Simulation summary

Calculations on MgHf$_2$Au$_3$ (No. 123) (pressurized to 10 GPa) with r²SCAN yield a unit-cell edge length a of 3.077 angstrom, a lattice parameter c of 11.00 angstrom, a volumetric mass density of 15.49 g/cm³, an avg. NN distance r$_{NN}$ of 2.822 angstrom, a shortest center-to-vertex distance in the Au coordination polyhedron of 2.754 angstrom and a longest Au–X distance (X = first-shell neighbor) of 3.077 angstrom.
With HSE06, we obtain for Na$_2$YBiSe$_4$ (No. 10) a unit-cell edge length a of 7.238 angstrom, a b lattice parameter of 4.158 angstrom, a lattice parameter c of 7.400 angstrom, a volumetric mass density of 5.200 g/cm³, an avg. NN distance r$_{NN}$ of 2.928 angstrom and an interaxial angle β in the conventional cell of 108.9 °.
With r²SCAN, we obtain for Na$_2$TlInI$_4$ (No. 10) a unit-cell edge length a of 8.164 angstrom, a b lattice parameter of 4.716 angstrom, a lattice parameter c of 8.454 angstrom, a volumetric mass density of 4.704 g/cm³, an avg. NN distance r$_{NN}$ of 3.319 angstrom and an interaxial angle β in the conventional cell of 108.8 °.
Calculations on orthorhombic WSnO$_4$ ((001) plane strained biaxially by +0.5%) with HSE06 yield a unit-cell edge length a of 5.678 angstrom, a b lattice parameter of 11.77 angstrom, a lattice parameter c of 5.013 angstrom, a volumetric mass density of 7.270 g/cm³, an avg. NN distance r$_{NN}$ of 1.882 angstrom and a shortest center-to-vertex distance in the Sn coordination polyhedron of 2.186 angstrom. Measurements on WSnO4 (Pnna) find a = 5.627, b = 11.649, c = 4.997 Å (diffraction, on the paper's own axes).
Calculations on InSnSb (P63mc) with r²SCAN yield a unit-cell edge length a of 4.311 angstrom, a lattice parameter c of 11.18 angstrom, a volumetric mass density of 6.560 g/cm³ and an avg. NN distance r$_{NN}$ of 3.044 angstrom.
Calculations on Mo$_2$N (No. 166) (pressurized to 8 GPa) with r²SCAN yield a unit-cell edge length a of 2.857 angstrom, a lattice parameter c of 14.86 angstrom, a volumetric mass density of 9.760 g/cm³, an avg. NN distance r$_{NN}$ of 2.130 angstrom, a shortest center-to-vertex distance in the N coordination polyhedron of 2.130 angstrom and a longest N–X distance (X = first-shell neighbor) of 2.130 angstrom. Measurements on Mo2N (phase not stated) at ambient pressure find a density of 9.46 g/cm³.
With r²SCAN, we obtain for 2H delafossite CuAlO$_2$ a unit-cell edge length a of 2.845 angstrom, a lattice parameter c of 11.29 angstrom, a volumetric mass density of 5.140 g/cm³, an avg. NN distance r$_{NN}$ of 1.872 angstrom, a shortest center-to-vertex distance in the O coordination polyhedron of 1.861 angstrom and a longest O–X distance (X = first-shell neighbor) of 1.904 angstrom. Measurements on it find a = 2.858, c = 11.293 Å (diffraction). Measurements on CuAlO2 (rhombohedral, R-3m) find a density of 5.104 g/cm³ (X-ray).
Calculations on K$_4$H$_3$F (No. 139) with r²SCAN yield a unit-cell edge length a of 5.539 angstrom, a lattice parameter c of 11.13 angstrom, a volumetric mass density of 1.735 g/cm³, an avg. NN distance r$_{NN}$ of 2.728 angstrom, a shortest center-to-vertex distance in the H coordination polyhedron of 2.770 angstrom and a longest H–X distance (X = first-shell neighbor) of 2.909 angstrom.
Calculations on SbTeSe (P-1) with PBEsol yield a unit-cell edge length a of 4.103 angstrom, a b lattice parameter of 6.773 angstrom, a lattice parameter c of 7.186 angstrom, a volumetric mass density of 6.321 g/cm³, an avg. NN distance r$_{NN}$ of 2.704 angstrom and a mean separation ⟨d⟩ between selenium and its 3 closest neighbors of 2.798 angstrom.
With PBEsol, we obtain for In2AlGaS4 (C2) a unit-cell edge length a of 10.72 angstrom, a b lattice parameter of 5.864 angstrom, a lattice parameter c of 7.071 angstrom, a volumetric mass density of 3.657 g/cm³, an avg. NN distance r$_{NN}$ of 2.435 angstrom and an interaxial angle β in the conventional cell of 111.8 °.
Calculations on HfTiAuCu (No. 99) with r²SCAN yield a unit-cell edge length a of 3.302 angstrom, a lattice parameter c of 6.135 angstrom, a volumetric mass density of 12.09 g/cm³ and an avg. NN distance r$_{NN}$ of 2.745 angstrom.
Calculations on MnGa$_2$Se$_4$ (No. 121) with PBEsol yield a unit-cell edge length a of 5.425 angstrom, a lattice parameter c of 11.36 angstrom, a volumetric mass density of 5.071 g/cm³ and an avg. NN distance r$_{NN}$ of 2.437 angstrom.
With r²SCAN, we obtain for T-YNbO$_4$ a unit-cell edge length a of 5.198 angstrom, a lattice parameter c of 10.98 angstrom, a volumetric mass density of 5.502 g/cm³ and an avg. NN distance r$_{NN}$ of 1.951 angstrom. Experiment gives it a = 5.186, c = 11.075 Å (scheelite type) and a density of 5.7 g/cm³ (fergusonite, tetragonal, natural mineral).
With r²SCAN, we obtain for MnIn (No. 191) a unit-cell edge length a of 5.607 angstrom, a lattice parameter c of 4.697 angstrom, a volumetric mass density of 6.613 g/cm³ and an avg. NN distance r$_{NN}$ of 2.820 angstrom.
Calculations on Zr$_4$S$_5$Se$_3$ (No. 6) with rVV10 yield a unit-cell edge length a of 6.485 angstrom, a b lattice parameter of 3.748 angstrom, a lattice parameter c of 12.00 angstrom, a volumetric mass density of 4.339 g/cm³, an avg. NN distance r$_{NN}$ of 2.613 angstrom and an interaxial angle β in the conventional cell of 90.35 °.
Calculations on half-Heusler TiPdGe with r²SCAN yield a unit-cell edge length a of 5.921 angstrom, a volumetric mass density of 7.260 g/cm³ and an avg. NN distance r$_{NN}$ of 2.564 angstrom.